Simulation summary

According to r2SCAN, the (100) surface of TiMoSi2 (Pmn21) (5.9 Å film) has a specific surface energy of 2.00 J/m^2.
At the PET-MAD-S 1.6+D3(BJ) (machine-learned potential) level, a sheet of 1T-SnSe2 (P-3m1) (2 layers) shows an energy of cleavage of 0.31 J/m^2.
According to PBEsol, the Mn(Cr) defect in molybdenum chromium nitride Mo3CrN4 (P-6m2) (sublattice concentration 1/4) (remark: doubtful) has a net spin magnetic moment per cell of 3.039 μB.
At the PBE level, sodium cuprate(III) (NaCuO2) (C2/m) shows an a-axis lattice constant of 6.665 angstrom, a lattice constant b of 2.771 angstrom, a unit-cell edge length c of 6.121 angstrom, a density of 4.032 g/cc, an average nearest-neighbour interatomic distance of 1.992 angstrom and a β angle of the conventional unit cell of 120.3 degrees. When NaCuO2 (C2/m) is measured, a = 6.351, b = 2.747, c = 6.103 Å (powder, time-of-flight neutron diffraction, on the paper's own axes).
At the PBE+D4 level, a sheet of diphosphorus triselenide (P2Se3) (P21/c) (2L) shows an ionization potential of 5.28 eV.
According to LDA, a neutral N interstitial in Ta2NbAl9 (C2/m) (36-atom cell) has a density of states within about 0.4 eV of the Fermi energy of 0.216 states/eV per atom.
According to r2SCAN, the NiAs-type nickel bismuthide (10-10) surface (10.7-Å-thick slab) (remark: doubtful: the k-mesh, or the interpolation on it, may be too coarse) has a density of states within about 0.2 eV of the Fermi energy of 0.662 states/eV per atom.
At the LDA level, the cobalt gold silicide CoAuSi4 (R-3m) shows a density of states within about 0.2 eV of the Fermi energy of 0.359 states/eV per atom.
According to LDA, the hexagonal Pd2Ge (10-10) surface (5.8-Å-thick slab) has a density of states within about 0.2 eV of the Fermi energy of 0.323 states/eV per atom.
According to r2SCAN, the P(Se) defect in NaSbSe2 (R-3m) (sublattice concentration 1/32) (remark: doubtful: the cells may differ in a second way, such as a distortion that only some of them made, so their differences needn't come from the stated change) has an a-axis lattice constant of 4.116 angstrom, a unit-cell edge length c of 21.14 angstrom and a change in average atomic volume of -0.005 %.
According to PBEsol, the (10-10) surface of wurtzite BeO (P63mc) (7.0 Å film) has a specific surface energy of 1.50 J/m^2.
According to AM05, Si7Ge (P-43m) has an average volume per atom of 20.4 Å^3/atom.